In the lab, Al0.5Ga1.5O3 (alloy, monoclinic beta, C2/m) shows a band gap of 5.15 eV (film, XPS energy loss onset). Calculations on ordered Al0.5Ga1.5O3 (Cm) (+1% biaxial strain in the (010) plane) with TPSS yield a calculated band gap of 2.68 eV.